First-principles data

According to vdW-DF3-opt2, Al2Co2Si in P-3m1 (-1% uniaxial strain along [0001]) has an electronic DOS in a window of about ±0.2 eV centered on the Fermi energy of 0.604 states/eV per atom, a total energy per atom referenced to zero strain of 1.162 meV per atom and a uniaxial stress σ (positive in tension) of -2.705 GPa.
According to Stillinger-Weber (force field), S2SeTe2Zn5 in R3m (+1.5% uniaxial strain along [1-100], other dimensions held) has a lowest Γ-point phonon frequency excluding acoustic modes (imaginary reported as negative) of 41.26 cm⁻¹.
At the MACE-MPA-0+D3(BJ) (machine-learned potential) level, BaZnOTe in P63mc shows a formation energy per atom of -1.72 eV atom⁻¹.
At the PBEsol level, AlFe2Mn4Pb in I4/mmm shows a mass density of 9.080 g cm⁻³, an avg. NN distance rNN of 2.603 Å, a mean nearest-neighbour (NN) distance of lead for a coordination number of 12 of 2.638 Å and a mean nearest-neighbour (NN) distance of aluminum for a coordination number of 12 of 2.638 Å.
At the LDA level, Pd3Sn in Pmmn (on the lattice of Ag3Sn) shows an electronic DOS in a window of about ±0.2 eV centered on the Fermi energy of 0.455 states/eV per atom.
At the PET-OMAD-S (machine-learned potential) level, AlCuMg in Imma shows a Hill shear modulus of 46.66 GPa, a VRH-averaged elastic modulus E of 117.9 GPa, a Poisson's ratio (Voigt–Reuss–Hill average) of 0.263, an isotropic aggregate VP of 5.944 km/s, a transverse wave speed cT in a polycrystalline solid of 3.369 km/s and an elastic-constant Debye temperature TD of 447.7 K.
Experimentally, Sr2Ta2O7 (Cmc21) at ambient pressure has a volume of 13.84 Å³/atom (diffraction). According to PBEsol, Sr2Ta2O7 in Cmcm (at 20 GPa) has a cell volume per atom of 12.0 Å3/atom.
At the HSE06 level, AsLaPd in I4_1md (remark: without LO-TO splitting) shows a highest optical phonon frequency at Γ of 231 cm⁻¹.